| formula | symmetry | system | lab value | theory | remark | result |
|---|---|---|---|---|---|---|
| Zr4N2O5 | I4cm, No. 108 | under biaxial strain of -2% in the (110) plane | - | DD-r2SCANH | - | calculated band gap 3.92 eV |
| Pb2OF2 | P42/nmc, No. 137 | - | volume 19.02 Å³/atom (diffraction) | SevenNet-l3i5 (machine-learned potential) | - | volume 20.7 Å³ per atom |
| BaMoV2O8 | P-3m1, No. 164 | - | - | HSE12 | - | net moment 0.17 μB per atom |
| SnIrSSe3 | Pm, No. 6 | - | - | optB86b-vdW | - | volume 21.6 Å³ per atom |
| MgCdZn4O6 | P3, No. 143 | under biaxial strain of +1.5% in the (0001) plane | - | evGW@r2SCAN | - | calculated smallest direct gap 3.276 eV |
| Co5Pd4 | I4/mmm, No. 139 | - | - | GGA-PBEsol | - | reflectance at 589 nm 72.53 %; refractive index at 589 nm 2.171; refractive index at 193 nm 1.038; extinction coefficient at 193 nm 1.864 |
| Zr2TiMoN4 | P2/m, No. 10 | - | - | r2SCAN meta-GGA | - | shortest distance from Ti to its first shell of neighbours 2.155 Å; longest distance from Ti to its first shell of neighbours 2.168 Å |
| Y2BiS2 | I4/mmm | - | - | WC | - | volume 26.6 Å³ per atom |
| SrYMg4Pt2 | Amm2, No. 38 | - | - | r2SCAN meta-GGA | - | longest distance from Y to its first shell of neighbours 3.494 Å |
| Fe5Co6Ga | Immm | - | - | PBEsol+DMFT | - | calculated band gap 0.00 eV |
| C10H6Tl2F4N4 | C2/m | at 4 GPa | - | r2SCAN+D3(BJ) | - | longest distance from N to its first shell of neighbours 1.354 Å; change in volume -15.64 % |
| Cu5Ge | R32, No. 155 | uniaxial strain ε = +0.75% along [11-20] | - | HSE06 hybrid DFT | - | volume 12.4 Å³ per atom |
| β-BaB2O4 | - | uniaxial strain ε = +2% along [0001] | - | r2SCAN meta-GGA | without LO-TO splitting | top optical phonon 1547 cm⁻¹ |
| BaSr2Sc2O6 | I4/mmm, No. 139 | - | - | SCAN+rVV10 | - | mean electron mass 1.05 electron masses |
| full-Heusler ZrCo2Sn | - | - | volume 15.13 Å³/atom (diffraction) | WC | - | volume 15.0 Å³ per atom |
| YIrInGa4 | P4/mmm, No. 123 | - | - | GGA-PBEsol | - | density of states within about 0.2 eV of the Fermi level 0.288 states/eV per atom |
| PdNi3Au3In3 | P3m1, No. 156 | under biaxial strain of -0.8% in the (0001) plane | - | r2SCAN meta-GGA | - | volume 17.1 Å³ per atom |
| V2Pd3 | I4/mmm, No. 139 | uniaxial strain ε = -3% along [110] | - | OFR2 | - | calculated band gap 0.00 eV |
| Hf2Ag2ZnF14 | C2/m, No. 12 | - | - | r2SCAN50 | - | calculated smallest direct gap 3.356 eV |
| ordered K0.5Na0.5SrCl3 | R3, No. 146 | under biaxial strain of -1.6% in the (10-10) plane | - | GGA-PBEsol | - | volume 30.0 Å³ per atom |
| HgCr2O4 | I41/amd, No. 141 | - | - | r2SCAN+rVV10 | - | net moment 0.00 μB per atom |
| C3H5N3O8 | Cmc21, No. 36 | under biaxial strain of -1% in the (001) plane | - | r2SCAN+rVV10 | doubtful | hole mass (harmonic mean over directions) 5.352 m_e |
| CdAl4Sb4Se | R3m, No. 160 | uniaxial strain ε = -1.2% along [11-20] | - | GGA-PBEsol | - | volume 28.9 Å³ per atom |
| CrTiNbN3 | I4mm, No. 107 | - | - | DFT-LDA | not the ground state | energy of formation -1.39 eV per atom |
| Ruddlesden–Popper Li2SrNb2O7 | I4/mmm, No. 139 | under biaxial strain of +0.5% in the (001) plane | - | PET-MAD-S 1.6 (machine-learned potential) | - | energy relative to the unstrained cell 0.583 meV/atom; mean in-plane stress, positive in tension 1.589 GPa |
| Zr2MoGe6 | C222, No. 21 | - | - | HSE06 hybrid DFT | - | volume 16.8 Å³ per atom |
| NaCuSe | Cmme | +1% biaxial strain in the (001) plane | - | GGA-PBEsol | - | longest distance from Cu to its first shell of neighbours 2.252 Å; strain normal to the (001) plane -2.147 % |
| Ni4Mn3Fe | I4/mmm, No. 139 | - | - | AM05 | - | net moment 1.97 μB per atom |
| Co2Pt2Cu3 | C2/m, No. 12 | under biaxial strain of +0.75% in the (001) plane | - | r2SCAN meta-GGA | - | net moment 0.62 μB per atom |
| AlPO4 | P6422 | +2% biaxial strain in the (0001) plane | - | GGA-PBEsol | doubtful | hole mass (harmonic mean over directions) 2.860 m_e |
| chalcopyrite CuAlS2 | - | - | band gap 3.5 eV (chalcopyrite, direct) | HSE06 hybrid DFT | - | calculated band gap 3.19 eV |
| K2CuC2O6 | Fdd2 | at 3 GPa | - | HSE06 hybrid DFT | - | net moment 0.09 μB per atom |